Simulation summary

With r2SCAN+rVV10, we obtain for O substituting for N (site 1 of 5) in Ga3Al3N5Sb [P3m1] (5% O) an a of 3.126 Å, a unit cell dimension c of 19.02 Å, a mean distance between the dopant and its 4 nearest neighbours of 2.014 Å and a relative change in volume per atom of -0.240 %.
Calculations on a substitutional Te impurity at the P site in TaP [I41md] (1 in 18) with r2SCAN yield an a of 3.342 Å, a mean distance between the dopant and its 6 nearest neighbours of 2.670 Å and a relative change in volume per atom of 1.767 %.
With HSE06, we obtain for K2MgCl2I2 [I4/mmm] an a of 5.052 Å and a unit cell dimension c of 17.94 Å.
With r2SCAN, we obtain for Ca5Pt2 [C2/c] an a of 16.12 Å, a b of 6.670 Å, a unit cell dimension c of 7.623 Å, a theoretical density of 4.828 g cm⁻³, a ⟨d_NN⟩ of 2.907 Å and a cell angle beta (conventional cell) of 97.47 degrees.
With r2SCAN, we obtain for PrMo2Si2C [P4/mmm] an a of 4.225 Å, a unit cell dimension c of 5.444 Å, a theoretical density of 6.852 g cm⁻³, a ⟨d_NN⟩ of 2.318 Å and a mean Pr–neighbor distance (2 nearest neighbors) of 2.722 Å. In the lab, PrMo2Si2C (P4/mmm) shows a = 4.214, c = 5.409 Å (tetragonal CeCr2Si2C-type).
With r2SCAN, we obtain for Ca2Pd3Zn [R-3m] an a of 5.602 Å and a unit cell dimension c of 12.35 Å.
With PBEsol, we obtain for a substitutional Gd impurity at the Cd site in CdSe [Fm-3m] (1 in 16) an a of 5.652 Å, a mean distance between the dopant and its 6 nearest neighbours of 2.863 Å and a relative change in volume per atom of 1.283 %.
Calculations on a substitutional Sr impurity at the Bi site in Bi2O2Te [I4/mmm] (1 in 10) with r2SCAN yield an a of 3.985 Å, a unit cell dimension c of 13.14 Å, a mean distance between the dopant and its 4 nearest neighbours of 2.505 Å and a relative change in volume per atom of 2.562 %.
Calculations on a substitutional Bi impurity at the Ag site (3-fold site) in Ag5Pb2O6 [P-31m] (1 in 10) with r2SCAN yield an a of 6.063 Å, a unit cell dimension c of 6.549 Å, a mean distance between the dopant and its 3 nearest neighbours of 2.110 Å and a relative change in volume per atom of 5.239 %.
Calculations on Co17Sb [P-6m2] (far pair) with r2SCAN yield an a of 7.556 Å, a unit cell dimension c of 8.133 Å and a d_min(Sb–Sb) of 4.066 Å.
Calculations on Cd7ZnS8 [Amm2] with r2SCAN yield an a of 4.102 Å, a b of 8.230 Å and a unit cell dimension c of 23.30 Å.
With PBEsol, we obtain for a slab model of the (010) surface of Y2ScRh3 (about 14 Å thick ({110} on the underlying cubic axes)) an a of 3.325 Å, a b of 4.697 Å, a ⟨d_NN⟩ of 2.775 Å and a thickness t measured between outermost atomic centres of 11.80 Å.
Calculations on Sc2Pd2Ag [P4/mbm] with r2SCAN yield an a of 7.412 Å and a unit cell dimension c of 3.350 Å.
Calculations on a substitutional Cd impurity at the In site in Au4Zn3In [Pmma] (1 in 4) with PBEsol (remark: doubtful: the k-mesh, or the interpolation on it, may be too coarse) yield an a of 8.644 Å, a b of 6.866 Å and a unit cell dimension c of 4.389 Å.
Calculations on Zn substituting for Al (next to 6 Al and 6 Mn) in MnAl2 [Cmcm] (1 in 24) with r2SCAN (remark: not the ground state) yield an a of 3.733 Å, a b of 12.01 Å, a unit cell dimension c of 3.736 Å, a mean distance between the dopant and its 12 nearest neighbours of 2.699 Å and a relative change in volume per atom of 0.116 %.
With r2SCAN, we obtain for NbMoAs2 [Pc] an a of 4.826 Å, a b of 4.826 Å, a unit cell dimension c of 6.271 Å, a theoretical density of 8.349 g cm⁻³, a ⟨d_NN⟩ of 2.580 Å and a cell angle beta (conventional cell) of 112.7 degrees.
With r2SCAN, we obtain for Sn substituting for Al in Al2SiS [I-42d] (1 in 32) an a of 5.555 Å, a unit cell dimension c of 11.31 Å, a mean distance between the dopant and its 4 nearest neighbours of 2.641 Å and a relative change in volume per atom of 0.774 %.
Calculations on S substituting for Cl (site 2 of 2) in NiCl2 [P63mc] (1 in 16) with r2SCAN+rVV10 yield an a of 3.433 Å, a unit cell dimension c of 11.47 Å, a mean distance between the dopant and its 3 nearest neighbours of 2.282 Å and a relative change in volume per atom of -0.589 %.
With PBEsol, we obtain for V2GaC [R3m] an a of 2.895 Å, a unit cell dimension c of 19.29 Å, a theoretical density of 6.532 g cm⁻³, a ⟨d_NN⟩ of 2.173 Å and a minimum distance between any two atoms of 2.002 Å. In the lab, V2GaC (P63/mmc) shows a density of 6.39 g/cm³ (theoretical density from lattice parameters).
With PBEsol, we obtain for Zn substituting for Cd in KCdCl3 [Imma] (1 in 6) an a of 7.199 Å, a b of 10.09 Å, a unit cell dimension c of 7.225 Å, a mean distance between the dopant and its 6 nearest neighbours of 2.677 Å and a relative change in volume per atom of -0.346 %.
With r2SCAN, we obtain for a substitutional As impurity at the S site (5-fold site) in LaAuS2 [Pbcm] (1 in 16) an a of 6.283 Å, a b of 7.466 Å, a unit cell dimension c of 7.934 Å, a mean separation between the doped site and its nearest neighbour (NN) of 2.615 Å and a relative change in volume per atom of 0.894 %.
With r2SCAN, we obtain for TiPdSi [P-62m] an a of 6.411 Å and a unit cell dimension c of 3.730 Å.
With PBEsol, we obtain for a slab model of the (110) surface of W3GeSi5 (about 9 Å thick) an a of 4.553 Å, a b of 23.64 Å, a ⟨d_NN⟩ of 2.522 Å and a thickness t measured between outermost atomic centres of 7.325 Å.
Calculations on Cu substituting for Pd (site 3 of 3) in PtPd5GeSi2 [Amm2] (1 in 20) with r2SCAN yield an a of 3.522 Å, a b of 11.29 Å, a unit cell dimension c of 6.575 Å, a mean distance between the dopant and its 11 nearest neighbours of 2.717 Å and a relative change in volume per atom of -0.811 %.
Calculations on Na substituting for Sr in LiSr3IrO6 [R-3c] (1 in 12) with r2SCAN yield an a of 9.628 Å, a unit cell dimension c of 11.06 Å, a mean distance between the dopant and its 8 nearest neighbours of 2.645 Å and a relative change in volume per atom of -0.523 %.
Calculations on MnFeCo3Ni3 [Pmmm] with r2SCAN yield an a of 3.434 Å, a b of 3.644 Å and a unit cell dimension c of 7.153 Å.
Calculations on a substitutional H impurity at the O site (site 2 of 3) in Ruddlesden–Popper Sr3Ti2O7 [I4/mmm] (1 in 14) with r2SCAN yield an a of 3.926 Å, a unit cell dimension c of 20.43 Å, a mean separation between the doped site and its nearest neighbour (NN) of 2.232 Å and a relative change in volume per atom of 1.156 %.
Calculations on Co5Pt3Ni6 [P3m1] with r2SCAN yield an a of 2.592 Å and a unit cell dimension c of 28.79 Å.
Calculations on a substitutional P impurity at the Si site (site 1 of 8) in SnSi8C [P1] (1 in 32) with r2SCAN yield an a of 3.765 Å, a b of 5.311 Å, a unit cell dimension c of 10.04 Å, a mean distance between the dopant and its 4 nearest neighbours of 2.434 Å and a relative change in volume per atom of -0.306 %.
With r2SCAN, we obtain for a substitutional Al impurity at the Ge site (next to 3 S and 3 Te) in SnGe2STe2 [P3m1] (1 in 8) an a of 4.196 Å, a unit cell dimension c of 10.57 Å, a mean distance between the dopant and its 6 nearest neighbours of 2.736 Å and a relative change in volume per atom of -1.781 %.
With HSE06, we obtain for a substitutional O impurity at the F site in MnTiF6 [Fm-3m] (1 in 24) an a of 7.907 Å, a mean distance between the dopant and its 2 nearest neighbours of 1.772 Å and a relative change in volume per atom of -1.750 %.
Calculations on CaIr2Zn4 [I4/mmm] with r2SCAN yield an a of 6.339 Å and a unit cell dimension c of 5.439 Å.